Calculated properties

* MnP-type iridium monosilicide: r2SCAN+rVV10 shear modulus of elasticity 100 GPa, Young's modulus (Y) 264 GPa
* MgWO4 (magnesium tungsten oxide) in No. 5: DFT (PBEsol) volume 12.4 Å^3/atom; vs lab value: MgWO4 (P2/c): volume = 10.98 Å³/atom (diffraction)
* GaTeI in Pnma: an optimally tuned hybrid (PBE-based, with a spin-orbit correction) calculated direct–fundamental bandgap difference (optimally tuned hybrid functional) 0.12 eV
* V3Ga2N2 (vanadium gallium nitride) in No. 187: r2SCAN meta-GGA shear modulus of elasticity 102 GPa, Young's modulus (Y) 250 GPa
* Hg2(S2)(SO4) in No. 5: r2SCAN+rVV10 density 6.14 g/cm3, energy above the convex hull of competing phases 4 meV per atom, cohesive energy Ec 3.30 eV per atom
* InS (indium monosulfide) in No. 139: r2SCAN meta-GGA total magnetic moment per atom 0.00 μB/atom
* CrAsO4 in Pnma: HSE06 hybrid DFT calculated direct band gap 4.32 eV, density 4.69 g/cm3, energy above the convex hull of competing phases 16 meV per atom
* CsPb5ScO12 in C2/m, (101) surface: r2SCAN+rVV10 depth of the valence band maximum below the vacuum level in semilocal DFT 6.44 eV, semilocal EA 5.30 eV
* AgAuTeS3 in No. 11: HSE06 hybrid DFT calculated direct band gap 1.36 eV, calculated Eg (with SOC) 0.52 eV
* Cs2Li3WAs3Se in No. 7: r2SCAN meta-GGA formation enthalpy -0.79 eV per atom
* ZrSi (zirconium monosilicide) in No. 14, non-spin-polarized: r2SCAN meta-GGA volume 18.5 Å^3/atom; vs lab value: ZrSi (Cmcm): volume = 17.49 Å³/atom (diffraction)
* KLiY2Ge2S6 in No. 11: r2SCAN+rVV10 volume 23.7 Å^3/atom
* Sr3LuHfO5N in Cc: HSE06 hybrid DFT calculated direct band gap 3.96 eV, calculated Eg (with SOC) 3.91 eV
* RbSc4Zr3N8 (rubidium scandium zirconium nitride) in No. 12: r2SCAN meta-GGA formation enthalpy -1.91 eV per atom
* ThTe4 (thorium telluride) in No. 97, (301) surface plane: r2SCAN+rVV10 (remark: perhaps lowered by a distortion) surface energy 0.45 J/m^2
* Zr3HgC2Sb2 in No. 166: r2SCAN meta-GGA shear modulus of elasticity 23 GPa, Young's modulus (Y) 60 GPa
* Ta8Nb4N11 (tantalum niobium nitride) in No. 166, (10-14) surface plane: r2SCAN meta-GGA surface energy 2.87 J/m^2
* Ra5Hg3Sb in I4/mmm: r2SCAN+D4 density 8.10 g/cm3, energy above the convex hull of competing phases 56 meV per atom, DOS at the Fermi level 0.54 per eV per atom
* Nb4Si3P5 in No. 111: r2SCAN meta-GGA formation enthalpy -0.71 eV per atom
* Ba3SrSn2RuO10 in Cmc21: r2SCAN meta-GGA total magnetic moment per atom 0.00 μB/atom
* NaBa3BiO6 in R-3c: DFT (PBEsol) shear modulus of elasticity 39 GPa, Young's modulus (Y) 102 GPa
* Sr5Ir4As4Br2F4 in No. 107: r2SCAN+rVV10 total magnetic moment per atom 0.00 μB/atom
* Hf-Ni compound HfNi3 in No. 139: r2SCAN, from the Fermi surface direction-averaged plasma frequency 3.22 eV
* BaZnO2 (barium zincate) in No. 152: HSE06 hybrid DFT calculated bandgap 3.94 eV
* GaTa3Se6 in P6322, (0001) surface, slab: large: r2SCAN meta-GGA r²SCAN adsorption energy of OH 0.00 eV
* LiMgCdGaO4 in Pc: HSE06 hybrid DFT calculated bandgap 3.81 eV
* Cr8O21 (chromium oxide) in No. 2: r2SCAN+U density 3.08 g/cm3, energy above the convex hull of competing phases 38 meV per atom
* Mg-Rh-In compound MgRh2In in No. 225: r2SCAN meta-GGA total magnetic moment per atom 0.00 μB/atom
* La7AcZr6N14 (lanthanum actinium zirconium nitride) in No. 148, (2-1-13) surface plane: r2SCAN meta-GGA surface energy 1.02 J/m^2
* CuAl2PN4 in No. 121, (112) surface plane: r2SCAN+rVV10 (remark: may be polar) surface energy 2.83 J/m^2
* Ca3CdS4 in Pm-3m: r2SCAN+rVV10 shear modulus of elasticity 42 GPa, Young's modulus (Y) 105 GPa
* MnGa14SiAs16 in Cm: r2SCAN meta-GGA volume 22.8 Å^3/atom